Calculated properties

1. cubic elpasolite Cs2NaEuF6: the Hubbard-I limit (on PBEsol, with multiplets scaled to measurement) charge-transfer energy from the filled bands to the 4f shell 4.78 eV, valence of the lanthanide in the Hubbard-I limit 3